At the HSE level, cubic KTaO3 ((110) plane strained biaxially by -1%) shows a volume of 13 A^3/atom. Experiment gives unstrained KTaO3 (Pm-3m) a volume of 12.69 Å³/atom (298 K, diffraction). At the HSE level, rhombohedral PbSnO3 (No. 167) shows an onset energy of strong light absorption (abs. coeff. 10/μm) of 4.533 eV, a reflectivity at 589 nm of 15.51 %, an index of refraction n for 589 nm light of 2.299, a k (589 nm) of 0.000, an index of refraction n for 193 nm light of 2.944 and a k (193 nm) of 1.430.